Crystal & Symmetry & Case & Method & Remark & Result & experiment \\
\hline
CoWP$_{2}$ & P6$_{3}$/mmc & - & HSE & - & calculated bandgap 0.0 eV & - \\
ordered Zr$_{0.25}$Ti$_{0.75}$S$_{2}$ & P2/m & - & PET-MAD-S 1.6+D3(BJ) (machine-learned potential) & - & volume per atom 20 Å^3/atom & - \\
In$_{2}$Al$_{4}$As$_{5}$Sb & P3m1 & - & r²SCAN & - & θ$_{D}$ from the mean sound velocity 316.7 K & - \\
Hf4Ru5Ga & P4/mmm & - & GGA-PBEsol & - & elastic tensor component C$_{33}$ 406.2 GPa; elastic tensor component C$_{44}$ 82.22 GPa; Poisson's ratio (Voigt–Reuss–Hill average) 0.291; longitudinal wave velocity of the polycrystalline aggregate 5.125 km s⁻¹; polycrystalline transverse sound velocity 2.782 km s⁻¹; θ$_{D}$ from the mean sound velocity 367.4 K & - \\
Fe12NiPd3 & Pm-3m & - & PET-OMat-S (machine-learned potential) & - & bulk modulus 167 GPa & - \\
Cd$_{6}$S$_{2}$SeTe$_{3}$ & P3m1 & -1% uniaxial strain along [0001] & GGA-PBEsol & - & volume per atom 30 Å^3/atom & - \\
Sc4SnTe3 & Pm-3m & on the lattice of Sc4GeTe3 & GAM & - & bulk modulus 65 GPa & - \\
HgInAs & C2/m & +1.2% uniaxial strain along [001] & MACE-MPA-0 (machine-learned potential) & doubtful & E$_{strain}$ 0.246 meV atom⁻¹; σ$_{uniaxial}$ (tensile > 0) 0.241 GPa & - \\
Ga$_{4}$S$_{2}$SeTe & - & nanosheet, uniaxial Δa/a$_{0}$ = +1.5%, with a the shortest lattice vector & DFT-LDA & doubtful & ionization potential 5.9 eV & - \\
SnGe8Si3 & P3m1 & - & GFN1-xTB (tight binding) & - & Hill shear modulus 27.56 GPa; E$_{VRH}$ 72.96 GPa; elastic tensor component C$_{11}$ 106.1 GPa; elastic tensor component C$_{12}$ 54.20 GPa; elastic tensor component C$_{13}$ 42.80 GPa; elastic tensor component C$_{33}$ 129.8 GPa & - \\
Ni$_{2}$PtAl$_{3}$ & P3m1 & - & HLE17 & - & near-Fermi-level density of states (DOS, window half-width ≈ 0.2 eV) 0.433 states/eV per atom & - \\
Li2YScSe4 & P2/m & - & GGA-PBEsol & - & polycrystalline transverse sound velocity 2.611 km s⁻¹; θ$_{D}$ from the mean sound velocity 311.9 K & - \\
Zn3N2 & Fmmm & -3.6% uniaxial strain along [001] & HSE & doubtful & calculated bandgap 0.4 eV & Zn3N2 (Ia-3): band gap 0.99 eV (film, optical gaps extrapolated to remove the Moss-Burstein shift) \\
CoPt2Ni5 & I4/mmm & +1.5% uniaxial strain along [001], other dimensions held & DFT-LDA & - & near-Fermi-level density of states (DOS, window half-width ≈ 0.2 eV) 1.467 states/eV per atom; degree of spin polarisation around E$_{F}$ -64.36 %; maximum spin magnetic moment on a single atom 1.823 Bohr magnetons & - \\
Cs2TeCl4Br2 & I4/mmm & - & optB88-vdW & - & direction-averaged hole mass m$_{h}$ (harmonic mean) 1.590 m_e & - \\
Be$_{3}$HgZn$_{3}$Te$_{7}$ & R3m & - & HSE & - & formation energy per atom -0.5 eV per atom & - \\
B20 CrGe & P213 & spins tetrahedral & GGA-PBEsol & - & net magnetic moment μ 0.0 μB per atom & - \\
SnGe3Se3Te & Amm2 & - & mBJ & - & median energy of optical transitions 1.991 eV & - \\
W$_{2}$GaC & P6$_{3}$/mmc & - & SevenNet-0 (machine-learned potential) & - & minimum optical phonon frequency ω$_{min}$ at the Γ point (imaginary modes negative) 27.00 cm^-1 & - \\
TiO2-II & Pbcn & - & GFN1-xTB (tight binding) & - & Hill shear modulus 85.32 GPa; E$_{VRH}$ 214.5 GPa; Poisson's ratio (Voigt–Reuss–Hill average) 0.257; longitudinal wave velocity of the polycrystalline aggregate 7.352 km s⁻¹; polycrystalline transverse sound velocity 4.204 km s⁻¹ & TiO2 (rutile, P42/mnm): shear modulus 109.48 GPa (single crystal, 298 K, Hill average from single-crystal constants, Brillouin scattering), Young's modulus 283 GPa (ceramic), Poisson's ratio 0.278, longitudinal speed of sound 9.253 km/s (single crystal, 298 K, Hill average from single-crystal constants, ultrasonic pulse), transverse speed of sound 5.14 km/s (polycrystal, Hill average from single-crystal data) \\
LaNbO$_{4}$ (lanthanum orthoniobate) & I4$_{1}$/a & - & r²SCAN & - & electron band mass 2.36 m_e & - \\
GdAgOSe & P4/nmm & on the lattice of LaAgOSe & GGA-PBEsol & - & maximum spin magnetic moment on a single atom 6.771 Bohr magnetons & - \\
CoMnNi$_{4}$ & Pm & on the lattice of CoPtNi4 & r²SCAN & - & net magnetic moment μ 1.4 μB per atom & - \\
PtAl4Ga & P4/mmm & - & BEEF-vdW & - & minimum optical phonon frequency ω$_{min}$ at the Γ point (imaginary modes negative) 95.08 cm^-1 & - \\
HfCo$_{2}$Ga & Pm$\bar{3}$m & - & DFT-LDA & doubtful & ΔE vs. Fm$\bar{3}$m order 107.0 meV atom⁻¹ & - \\
TiMnPtIn & F$\bar{4}$3m & - & WC & doubtful & net magnetic moment μ 0.7 μB per atom & - \\
SrNiPdGeSi & Pma2 & - & HSE & - & near-Fermi-level density of states (DOS, window half-width ≈ 0.4 eV) 0.388 states/eV per atom & - \\
modified spinel dimagnesium silicate & - & - & revTPSS & - & calculated smallest valence-to-conduction band gap at the same k-point 4.869 eV & Mg2SiO4 (forsterite, Pnma): band gap 8.8 eV \\
Mg6AgGa2 & P-62m & - & HSE & - & calculated bandgap 0.0 eV & - \\
Y$_{5}$ScRh$_{3}$Pd$_{3}$ & Imm2 & - & GGA-PBEsol & - & near-Fermi-level density of states (DOS, window half-width ≈ 0.4 eV) 0.553 states/eV per atom & - \\
Lu$_{3}$O & P6$_{3}$/mcm & +1.6% biaxial strain in the (10-10) plane & r²SCAN & doubtful & E$_{strain}$ 4.898 meV atom⁻¹ & - \\
PSeO & I4/mmm & - & mBEEF & - & volume per atom 15 Å^3/atom & - \\